Calculated properties

We ran DFT-PBEsol on the (10-10) surface of ScAg2InO4 (space group P-3m1) (8.4 Å film) and found that its surface energy per unit area is 0.76 J/m².

When yttrium niobate (space group No. 141) is calculated with DFT-HSE06, the calculated Eg is 5.69 eV. Experiment gives YNbO4 (C2/c) a band gap of 4.4 eV (transmittance).

When the (100) surface of BaCrS2 (space group P4/nmm) (4.5 Å film) is calculated with HISS (remark: doubtful: it includes the strain energy of another functional's geometry), the surface energy per unit area is 0.54 J/m².

We ran DFT-r2SCAN on a neutral tellurium-site vacancy (site 3 of 4) in ordered Hg0.25Zn0.75Te (space group No. 6) (32-atom supercell) and found that its mean outward relaxation of the nearest neighbours around the defect is -0.367 Å and its maximum displacement of a host atom from its unrelaxed position is 2.780 Å.

When copper(II) hexafluorozirconate (space group No. 12) is calculated with DFT-PBEsol, the volume per atom is 16.0 Å³ per atom.

We ran DFT-HSE06 on a (11-20) slab of ordered Mg0.5Cd0.5S (space group No. 160) (slab thickness = 10.2 Å) and found that its calculated lowest direct bandgap is 3.179 eV.

When a carbon substitutional on nitrogen (site 1 of 4) in Ti6ZrN7 (space group No. 139) (dopant: C, 7.14%) is calculated with DFT-r2SCAN, the electronic density of states near the Fermi level (within about 0.4 eV) is 0.401 states/eV per atom.

When the (001) surface of NiCuTe (space group P4/nmm) (5.8 Å film) is calculated with r2SCAN+rVV10 (remark: doubtful: the k-mesh, or the interpolation on it, may be too coarse), the electronic density of states near the Fermi level (within about 0.2 eV) is 0.833 states/eV per atom.